First-principles data

Within PET-OMAD-S (machine-learned potential), Pt2CuZn in I4/mmm is found to have a shear modulus (Hill average) of 62.67 GPa, a Young's modulus (Hill average) of 169.8 GPa, an elastic constant C11 of 271.9 GPa, an elastic constant C12 of 152.2 GPa, an elastic constant C13 of 174.3 GPa and an elastic constant C33 of 216.9 GPa. Within HISS, Zr2BiSb in R3m (under uniaxial strain of -2.25% in the [0001] direction) is found to have a density of states within about 0.2 eV of the Fermi level of 0.170 states/eV per atom and a mean Fermi velocity of 3.245 10⁵ m/s. La2AgAuIn2Ga4 in C2 (biaxially strained by +1.6% in the (001) plane) was studied in r2SCAN, where its lowest optical phonon at the zone centre (negative if imaginary) equals 43.29 cm⁻¹. GaY2BP4 in Pm (lattice fixed to that of GaIn2BP4) was studied in MGGAC, where its calculated smallest direct gap equals 0.627 eV. Within PBEsol, YAlO3 in Pnma (under uniaxial strain of -1.2% in the [100] direction) is found to have a lowest optical phonon at the zone centre (negative if imaginary) of 126.9 cm⁻¹, a mean electronic relative permittivity of 4.167 and a long-wavelength refractive index (mean over directions) of 2.041. When unstrained YAlO3 (Pnma) is measured, the refractive index is 1.97 (mean index). When unstrained YAlO3 (orthorhombic distorted perovskite (Pbnm), Pnma) is measured, the electronic permittivity is 3.7 (single crystal, along c, 300 K, spectroscopic ellipsometry). MgCu3B in Pm-3m was studied in vdW-DF3-opt1, where its bulk modulus equals 127 GPa. SrMg3Ge2 in Pn-3m was studied in r2SCAN, where its volume equals 26.2 Å³/atom. Na4PdPtSe4 in Cm was studied in GAM, where its mean electron mass equals 0.66 m_e.